Formula	Space group	Method	Remark	Result	measured
CeCo3Ag2	P6/mmm	PET-OMat-S (machine-learned potential)	-	G_Hill 45.96 GPa; polycrystalline Young's modulus (Hill) 120.9 GPa; stiffness matrix element C11 180.4 GPa; stiffness matrix element C12 97.00 GPa; stiffness matrix element C13 54.38 GPa; stiffness matrix element C33 211.9 GPa	-
tetragonal In₂BPAs₂	I4̄m2	DFT-PBE	doubtful	G_Hill 32.84 GPa; polycrystalline Young's modulus (Hill) 84.72 GPa; stiffness matrix element C11 108.0 GPa; stiffness matrix element C12 36.42 GPa; stiffness matrix element C13 49.42 GPa; stiffness matrix element C33 122.6 GPa	-
pyrite-type PdAs₂	-	SevenNet-0 (machine-learned potential)	-	G_Hill 13.08 GPa; polycrystalline Young's modulus (Hill) 37.77 GPa; stiffness matrix element C11 131.5 GPa; stiffness matrix element C12 102.0 GPa; stiffness matrix element C44 12.09 GPa; polycrystalline Poisson's ratio ν (Hill average) 0.444	-
monoclinic Ni₄GeSi₃	Pm	PET-OMat-S (machine-learned potential)	-	G_Hill 59.24 GPa; polycrystalline Young's modulus (Hill) 157.7 GPa	-
monoclinic CoPt₃SiGe₃	Pm	PET-OMat-S (machine-learned potential)	-	G_Hill 58.62 GPa; polycrystalline Young's modulus (Hill) 155.8 GPa	-
orthorhombic W₂Se₃Te	Imm2	PET-MAD-S 1.6+D3(BJ) (machine-learned potential)	-	G_Hill 27.91 GPa; polycrystalline Young's modulus (Hill) 68.70 GPa; polycrystalline Poisson's ratio ν (Hill average) 0.231	-
NaLiCl2	P4/mmm	PET-OMat-S (machine-learned potential)	-	G_Hill 16.72 GPa; polycrystalline Young's modulus (Hill) 41.68 GPa; stiffness matrix element C11 49.54 GPa; stiffness matrix element C12 16.64 GPa; stiffness matrix element C13 15.99 GPa; stiffness matrix element C33 50.22 GPa	-
LiAlTe2	R-3m	PET-OMat-S (machine-learned potential)	-	G_Hill 20.35 GPa; polycrystalline Young's modulus (Hill) 51.01 GPa; stiffness matrix element C11 77.26 GPa; stiffness matrix element C12 23.83 GPa; stiffness matrix element C13 15.77 GPa; stiffness matrix element C33 52.62 GPa	-
TaWNi3Cu	R3m	MACE-MPA-0 (machine-learned potential)	-	G_Hill 106.4 GPa; polycrystalline Young's modulus (Hill) 279.4 GPa; stiffness matrix element C11 414.4 GPa; stiffness matrix element C12 175.8 GPa; stiffness matrix element C13 168.4 GPa; stiffness matrix element C33 396.9 GPa	-
monoclinic HfWO₅ (hafnium tungsten oxide)	Pm	PET-OMat-S (machine-learned potential)	-	G_Hill 61.25 GPa; polycrystalline Young's modulus (Hill) 156.4 GPa; polycrystalline Poisson's ratio ν (Hill average) 0.277; longitudinal sound velocity v_l (polycrystalline) 5.196 km s⁻¹; transverse sound velocity v_t of the polycrystalline aggregate 2.888 km s⁻¹; elastic-constant Debye temperature T_D 394.6 K	-
cubic Si	Ia3̄	MACE-MPA-0 (machine-learned potential)	-	G_Hill 49.99 GPa; polycrystalline Young's modulus (Hill) 120.1 GPa; energy difference ΔE relative to the diamond-type (A4) structure 139.6 meV per atom; polycrystalline Poisson's ratio ν (Hill average) 0.201; empirical Vickers hardness estimate 7.549 GPa; longitudinal sound velocity v_l (polycrystalline) 7.260 km s⁻¹	Si (Fd-3m): shear modulus 68.9 GPa, Poisson's ratio 0.23 (substrate, approximate), Vickers hardness 1100 kgf/mm², or 10.79 GPa; Si (cubic, Fd-3m): longitudinal speed of sound 9 km/s; Si (phase not stated): Young's modulus 160 GPa (membrane material)
hexagonal YNbInC (yttrium niobium indium carbide)	P6₃mc	SevenNet-0 (machine-learned potential)	-	G_Hill 36.29 GPa; polycrystalline Young's modulus (Hill) 97.86 GPa; stiffness matrix element C11 144.2 GPa; stiffness matrix element C12 70.25 GPa; stiffness matrix element C13 92.21 GPa; stiffness matrix element C33 189.6 GPa	-
cubic InFeO₃ (indium iron oxide)	Pm3̄m	PET-OMat-S (machine-learned potential)	-	G_Hill 45.51 GPa; polycrystalline Young's modulus (Hill) 122.7 GPa; stiffness matrix element C11 187.8 GPa; stiffness matrix element C12 108.0 GPa; stiffness matrix element C44 49.67 GPa; polycrystalline Poisson's ratio ν (Hill average) 0.348	-
monoclinic WNb₃Si₄ (tungsten niobium silicide)	Pm	PET-MAD-S 1.6 (machine-learned potential)	doubtful: it relaxed to a cell whose proportions differ from the given one's by over 8%	G_Hill 107.5 GPa; polycrystalline Young's modulus (Hill) 273.1 GPa	-
B1 RbH	-	MACE-MPA-0 (machine-learned potential)	-	G_Hill 9.83 GPa; polycrystalline Young's modulus (Hill) 24.70 GPa; stiffness matrix element C11 33.25 GPa; stiffness matrix element C12 8.72 GPa; stiffness matrix element C44 8.47 GPa	-
cubic Na₂CdSi (sodium cadmium silicide)	F4̄3m	PET-MAD-S 1.6 (machine-learned potential)	-	G_Hill 17.73 GPa; polycrystalline Young's modulus (Hill) 46.15 GPa; stiffness matrix element C11 58.92 GPa; stiffness matrix element C12 28.55 GPa; stiffness matrix element C44 19.67 GPa; polycrystalline Poisson's ratio ν (Hill average) 0.301	-
monoclinic AlCo₂Ni intermetallic	P2₁/m	PET-OMat-S (machine-learned potential)	-	G_Hill 77.62 GPa; polycrystalline Young's modulus (Hill) 200.4 GPa; polycrystalline Poisson's ratio ν (Hill average) 0.291; longitudinal sound velocity v_l (polycrystalline) 5.983 km s⁻¹; transverse sound velocity v_t of the polycrystalline aggregate 3.249 km s⁻¹; elastic-constant Debye temperature T_D 478.2 K	-
ZrGeO4	I-4m2	SevenNet-0 (machine-learned potential)	-	G_Hill 48.26 GPa; polycrystalline Young's modulus (Hill) 131.8 GPa; stiffness matrix element C11 246.9 GPa; stiffness matrix element C12 107.7 GPa; stiffness matrix element C13 134.7 GPa; stiffness matrix element C33 221.3 GPa	-
hexagonal Ti₃Si₃N₈	P6̄	PET-OMat-S+D3(BJ) (machine-learned potential)	-	G_Hill 53.71 GPa; polycrystalline Young's modulus (Hill) 146.3 GPa; stiffness matrix element C11 239.5 GPa; stiffness matrix element C12 158.1 GPa; stiffness matrix element C13 111.1 GPa; stiffness matrix element C33 359.7 GPa	-
Ga3P2Sb	P3m1	DFT (LDA)	-	G_Hill 42.07 GPa; polycrystalline Young's modulus (Hill) 106.0 GPa; stiffness matrix element C11 132.7 GPa; stiffness matrix element C12 49.49 GPa; stiffness matrix element C13 35.85 GPa; stiffness matrix element C33 153.7 GPa	-
hexagonal B₂NP	P6̄m2	GFN1-xTB (tight binding)	doubtful: it relaxed to a cell whose proportions differ from the given one's by over 8%	G_Hill 17.53 GPa; polycrystalline Young's modulus (Hill) 49.89 GPa; stiffness matrix element C11 401.4 GPa; stiffness matrix element C12 393.5 GPa; stiffness matrix element C13 12.06 GPa; stiffness matrix element C33 30.54 GPa	-
SnSi5	P3m1	DFT-PBEsol	-	G_Hill 46.14 GPa; polycrystalline Young's modulus (Hill) 115.9 GPa; stiffness matrix element C11 141.7 GPa; stiffness matrix element C12 50.98 GPa; stiffness matrix element C13 40.14 GPa; stiffness matrix element C33 166.1 GPa	-
orthorhombic BiLiPCl	Pmn2₁	PET-MAD-S 1.6 (machine-learned potential)	-	G_Hill 15.01 GPa; polycrystalline Young's modulus (Hill) 36.82 GPa; polycrystalline Poisson's ratio ν (Hill average) 0.227; longitudinal sound velocity v_l (polycrystalline) 2.952 km s⁻¹; transverse sound velocity v_t of the polycrystalline aggregate 1.755 km s⁻¹; elastic-constant Debye temperature T_D 200.4 K	-
hexagonal HgO (mercury oxide)	P6₃mc	revPBE	-	G_Hill 5.71 GPa; polycrystalline Young's modulus (Hill) 16.74 GPa; energy relative to zinc blende -8.33 meV per atom; transverse sound velocity v_t of the polycrystalline aggregate 0.771 km s⁻¹; elastic-constant Debye temperature T_D 98.72 K	-
GaSc2N3	P3m1	DFT-PBE	-	G_Hill 50.31 GPa; polycrystalline Young's modulus (Hill) 134.6 GPa; stiffness matrix element C11 231.4 GPa; stiffness matrix element C12 116.7 GPa; stiffness matrix element C13 116.2 GPa	-
monoclinic SnGeSiN₄	Pm	PET-OMAD-S (machine-learned potential)	-	G_Hill 54.70 GPa; polycrystalline Young's modulus (Hill) 147.3 GPa; polycrystalline Poisson's ratio ν (Hill average) 0.347; empirical Vickers hardness estimate 8.260 GPa; longitudinal sound velocity v_l (polycrystalline) 6.813 km s⁻¹; transverse sound velocity v_t of the polycrystalline aggregate 3.300 km s⁻¹	-
trigonal Cr₃NiPb₄ intermetallic	P3̄m1	SevenNet-l3i5 (machine-learned potential)	-	G_Hill 16.71 GPa; polycrystalline Young's modulus (Hill) 45.67 GPa; stiffness matrix element C11 63.20 GPa; stiffness matrix element C12 47.90 GPa; stiffness matrix element C13 53.81 GPa; stiffness matrix element C33 88.97 GPa	-
Bh PtCo	-	MACE-MPA-0 (machine-learned potential)	-	G_Hill 93.84 GPa; polycrystalline Young's modulus (Hill) 248.0 GPa; stiffness matrix element C11 390.5 GPa; stiffness matrix element C12 191.2 GPa; stiffness matrix element C13 142.4 GPa; stiffness matrix element C33 357.2 GPa	PtCo (phase not stated): Young's modulus 196.13 GPa (tempered after quenching, partly ordered)
rock-salt InN	Fm-3m	GFN1-xTB (tight binding)	-	G_Hill 72.98 GPa; polycrystalline Young's modulus (Hill) 183.3 GPa; energy relative to wurtzite 124.8 meV per atom; polycrystalline Poisson's ratio ν (Hill average) 0.256; longitudinal sound velocity v_l (polycrystalline) 5.459 km s⁻¹; transverse sound velocity v_t of the polycrystalline aggregate 3.127 km s⁻¹	-
alpha-Mg₃Sb₂	-	DFT-PBEsol	-	G_Hill 18.95 GPa; polycrystalline Young's modulus (Hill) 49.91 GPa; stiffness matrix element C11 76.39 GPa; stiffness matrix element C12 39.54 GPa; stiffness matrix element C13 23.98 GPa; stiffness matrix element C33 81.59 GPa	shear modulus 15.7 GPa (resonant ultrasound spectroscopy), Young's modulus 41 GPa (approximate value)
V3Co3SnGeSi2	Pm	PET-OMat-S (machine-learned potential)	-	G_Hill 58.37 GPa; polycrystalline Young's modulus (Hill) 153.5 GPa; polycrystalline Poisson's ratio ν (Hill average) 0.315; longitudinal sound velocity v_l (polycrystalline) 5.683 km s⁻¹; transverse sound velocity v_t of the polycrystalline aggregate 2.956 km s⁻¹; elastic-constant Debye temperature T_D 405.3 K	-
trigonal Sc₂AlN₃ (scandium aluminum nitride)	P3̄m1	MACE-MPA-0 (machine-learned potential)	-	G_Hill 142.6 GPa; polycrystalline Young's modulus (Hill) 350.1 GPa; stiffness matrix element C11 421.9 GPa; stiffness matrix element C12 131.4 GPa; stiffness matrix element C13 86.75 GPa; stiffness matrix element C33 471.2 GPa	-